CaSnS$_{2}$ in Imma, orthorhombic; r2SCANh (remark: doubtful: it includes the strain energy of another functional's geometry); energy relative to the ordered P4/mmm structure 22.34 meV/atom
SrO$_{2}$ in Pnma, orthorhombic, +0.5% equibiaxial strain in (010); r2SCAN; theoretical E$_{gap}$ 2.93 eV
CoN in P6$_{3}$mc, hexagonal; r2SCAN; density of states within about 0.2 eV of the Fermi energy 0.627 states/eV per atom; mean carrier speed at the Fermi energy 4.558 10⁵ m/s; energy relative to zinc blende 53.66 meV/atom
Mg$_{2}$CdZnS$_{4}$ in P3m1, trigonal, +1.2% equibiaxial strain in (0001); MACE-MPA-0 (machine-learned potential); average volume per atom 23.6 Å³ per atom
Hf$_{2}$ZrTiO$_{8}$ in Pmm2, orthorhombic; PBEsol; length of lattice vector a 3.936 angstrom; lattice parameter b 6.329 angstrom; unit-cell edge length c 9.433 angstrom; mass per unit volume 4.410 g/cm³; avg. NN distance r$_{NN}$ 1.931 angstrom
BaCu$_{4}$As$_{2}$ in R$\bar{3}$m, rhombohedral, +1.6% equibiaxial strain in (0001); r2SCAN; average volume per atom 18.3 Å³ per atom; vs experimental value: unstrained BaCu4As2 (R-3m): volume 18.09 Å³/atom (diffraction)
Zr$_{3}$S$_{2}$Se$_{2}$Te$_{2}$ in P$\bar{3}$m1, trigonal, P$\bar{3}$m1 ordering, 17% unlike pairs; LDA; density of states within about 0.4 eV of the Fermi energy 0.296 states/eV per atom
Mg2SnGe2O8 in C2/m; HSE06; length of lattice vector a 10.40 angstrom; lattice parameter b 5.756 angstrom; unit-cell edge length c 5.056 angstrom; mass per unit volume 5.170 g/cm³; avg. NN distance r$_{NN}$ 1.934 angstrom; ∠(a, c) of the conventional cell 110.8 deg
Ag$_{5}$HF$_{4}$ in R$\bar{3}$m, rhombohedral; PET-MAD-S 1.6 (machine-learned potential); formation enthalpy -0.91 eV per atom
AsSe in P2$_{1}$/c, monoclinic, 2 GPa; r2SCAN+D3(BJ); theoretical E$_{g}$ (direct) 1.396 eV
In3GaSb4 in I-42m; r2SCAN; average volume per atom 33.5 Å³ per atom
Hf2S3Se in Cm; CAM-B3LYP; theoretical E$_{g}$ (direct) 4.527 eV
CuS$_{2}$C$_{2}$O$_{6}$F$_{6}$ in P$\bar{1}$, triclinic, ε_[010] = -1.5%, uniaxial; r2SCAN+D3(BJ); longest S bond length in the first coordination shell 1.461 angstrom; average transverse strain 0.284 %
Al$_{4}$P$_{2}$AsSb in P3m1, trigonal; optPBE-vdW; G$_{H}$ 38.28 GPa; VRH Young's modulus 96.32 GPa; elastic modulus C$_{11}$ 122.4 GPa; elastic modulus C$_{12}$ 42.60 GPa; elastic modulus C$_{13}$ 30.66 GPa
Ba$_{2}$IrO$_{4}$ in I4/mmm, tetragonal, -1% equibiaxial strain in (001); MS-B86bl; average volume per atom 15.4 Å³ per atom
Y2ZnSnO6 in C2/m, at 7.5 GPa; HSE06; theoretical E$_{gap}$ 4.64 eV
In$_{2}$GaAlN$_{4}$ in P3m1, trigonal; PBEsol; average volume per atom 13.2 Å³ per atom
Ti$_{2}$Nb$_{4}$Ni$_{9}$ in P$\bar{1}$, triclinic; HSE06; density of states within about 0.4 eV of the Fermi energy 0.631 states/eV per atom
CuGeF$_{6}$ in P3, trigonal; PBEsol; maximum local spin moment 0.864 Bohr magnetons; energy relative to the ordered R$\bar{3}$ structure 58.28 meV/atom
Zn$_{5}$In$_{2}$Se$_{8}$ in I$\bar{4}$m2, tetragonal; HSE06; average volume per atom 25.2 Å³ per atom
Fe2TeSeS2 in Pm, No. 6, at 8 GPa; r2SCAN; length of lattice vector a 4.717 angstrom; lattice parameter b 3.502 angstrom; unit-cell edge length c 5.637 angstrom; mass per unit volume 6.840 g/cm³; avg. NN distance r$_{NN}$ 2.274 angstrom; shortest bond length from Se to its first coordination sphere 2.298 angstrom
orthorhombic barium platinate (BaPtO3) in No. 63; r2SCAN; average volume per atom 13.8 Å³ per atom
Zr$_{3}$GeO$_{8}$ in I$\bar{4}$2m, tetragonal, ε_[001] = -1.6%, uniaxial; PBEsol; total energy per atom referenced to zero strain 2.807 meV/atom; uniaxial stress (tension positive) -5.051 GPa
Hf$_{2}$GeSiO$_{8}$ in I$\bar{4}$, tetragonal, (001) plane strained biaxially by +1.5%, remaining dimensions unchanged; HSE06@PBE; theoretical E$_{g}$ (direct) 6.467 eV